crystal; symmetry; system; method; result; measured
AlB2-type chromium diboride; -; under biaxial strain of -1% in the (0001) plane; HSE06; "density of states within about 0.2 eV of the Fermi level 0.170 states/eV per atom; spin polarisation near the Fermi level 12.88 %; largest spin moment on one atom 2.427 μB"; unstrained CrB2 (hexagonal C32 (AlB2-type), P6/mmm): ordered moment = 0.5 μB (single crystal, for Cr, neutron scattering)
tetragonal Ir₄Rh₅Ni; P4/mmm; -; SevenNet-0 (machine-learned potential); volume 14.0 Å³/atom; -
rhombohedral RbIBr₆; R3̄m; -; PET-MAD-S 1.6 (machine-learned potential); bulk modulus 10 GPa; -
monoclinic Sn₂Cd₃SeTe₄; Cm; -; AM05; hole mass (harmonic mean over directions) 0.606 m_e; -